Formula & Space group & System & Method & Remark & Result & experimental value \\
\hline
tetragonal Ti2PdNiZn2In2 & P-4m2, tetragonal & - & vdW-DF-cx & - & enthalpy of formation -0.26 eV atom⁻¹ & - \\
scheelite-type PbWO4 & I41/a & started as C2/c & PBEsol & - & calculated band gap 3.16 eV & optical gap = 4.3 eV (exciton peak from polarized reflectivity) \\
Sr2Bi2O2Se3 & C2/m & - & LDA & doubtful: it includes the strain energy of another functional's geometry & enthalpy of formation -1.63 eV atom⁻¹ & - \\
cubic Li3PO4 & P-43m, cubic & - & LDA & - & atomic volume 14.6 Å³/atom & Li3PO4 (Pnma): volume = 9.89 Å³/atom (diffraction) \\
orthorhombic Ag2Se & Pnma, orthorhombic & - & PBEsol & without LO-TO splitting & highest Γ-point phonon frequency 175 1/cm & - \\
monoclinic TlCdFCl2 & P21/m, monoclinic & - & rVV10 & doubtful & hole effective mass (harmonic mean over directions) 1.879 mₑ & - \\
rhombohedral CsRbK2BeAs2 & R3m, rhombohedral & - & r²SCAN & - & enthalpy of formation -0.55 eV atom⁻¹ & - \\
monoclinic ordered MgTe0.75S0.25 & Cm, monoclinic & - & r²SCAN & - & atomic volume 30.7 Å³/atom & - \\